DFT results

zincite (ZnO), (10-10) plane strained biaxially by +2.4%; PBEsol (remark: without LO-TO splitting); highest zone-center phonon 516 cm⁻¹; vs measured: ZnO (P63mc): highest zone-centre phonon = 552 cm⁻¹ (the silent B1 mode, at 10 K, by inelastic neutron scattering, on a single crystal)
Sn3Pt2S8Se2 [#156], ε = -1.5% along [11-20], all other strain components zero; r²SCAN+D3(BJ); lowest optical phonon at the zone centre (negative if imaginary) 14.70 cm⁻¹